Cr₃CuZn₄ (No. 229) was studied in PBEsol, where its average volume per atom equals 13.1 Å3/atom.
HfVO₄ (No. 14) was studied in PBEsol, where its formation energy per atom equals -2.90 eV atom⁻¹.
Within PBE, monoclinic HfO₂ (No. 14) (at 2.5 GPa) is found to have an average volume per atom of 11.6 Å3/atom. Experiment gives HfO2 (P21/c) at ambient pressure a volume of 11.53 Å³/atom (diffraction).
Within PBEsol, Ga₃AsSb₂ (No. 9) (P1 order) is found to have a formation energy per atom of -0.18 eV atom⁻¹.
PbHgSSe (No. 160) was studied in LDA, where its average volume per atom equals 30.2 Å3/atom.
Mg4PBr5 (P-62m) was studied in PBE (remark: without LO-TO splitting), where its ω_max(Γ) equals 370 1/cm.
Within r2SCAN, Sc₂Ti₂O₇ (No. 227) (remark: doubtful) is found to have a hole effective mass (harmonic mean over directions) of 1.066 m₀.
Within LDA, a 2D form of SbNbTe₄ (+2% uniaxial strain in its plane, at right angles to a shortest lattice vector) is found to have a work function Φ of 4.69 eV.